- AgGa3As2Se2 [P-4m2], +1.2% biaxial strain in the (110) plane: PET-MAD-S 1.6+D3(BJ) (machine-learned potential) average volume per atom 23.7 Å³ per atom
- ScIrCu [Cmcm]: LDA heat of formation -0.53 eV per atom
- Ga₄NP₂Sb [No. 156], -2% uniaxial strain along [1-100]: TM near-Fermi-level density of states (DOS, window half-width ≈ 0.2 eV) 0.126 states/eV per atom
- zinc-blende BeS [F-43m]: rVV10 heat of formation -1.22 eV per atom; vs experiment: formation enthalpy -56.1 kcal/mol (sphalerite, powder)
- KYRuH6 [F-43m]: PBE0 calculated electronic band gap 4.45 eV
- AgMgRbTe₂ [No. 119], +0.5% uniaxial strain along [001]: r2SCAN energy difference ΔE with respect to the unstrained lattice 0.080 meV atom⁻¹, uniaxial stress (tension positive) 0.154 GPa
- Ti3CoIr2Al6 [Cmmm], at 15 GPa: vdW-DF near-Fermi-level density of states (DOS, window half-width ≈ 0.4 eV) 0.600 states/eV per atom
- α-cristobalite SiO₂ [No. 92], +3% uniaxial strain along [001], other dimensions held: HSEsol calculated smallest direct gap 7.362 eV; vs experiment: unstrained SiO2 (P42/mnm): optical gap 8.75 eV (single crystal, 290 K, optical absorption threshold)
- GaMg₂NaO₄ [No. 121]: HSE06 heat of formation -2.28 eV per atom
- Ga₂Al₃CoSc₃ [No. 189]: GAM average volume per atom 16.9 Å³ per atom
- FeB-type LaSi [No. 62]: r²SCAN+rVV10 average volume per atom 25.6 Å³ per atom; vs experiment: volume 25.16 Å³/atom (diffraction)
- Na₂H₂ClF₃ [No. 6], +1.5% biaxial strain in the (001) plane: r2SCAN (remark: without LO-TO splitting) highest Γ-point phonon frequency 2201 1/cm
- Au₃B₂ [No. 167]: vdW-DF-C09 heat of formation 0.50 eV per atom
- Ga3AlP2As2 [Pmm2], at 1 GPa: PBEsol average volume per atom 21.1 Å³ per atom
- SrAuGa2Sn [Imm2]: LDA near-Fermi-level density of states (DOS, window half-width ≈ 0.2 eV) 0.279 states/eV per atom
- PbZrCaSrO₆ [No. 146]: PBEsol static dielectric constant κ 21.9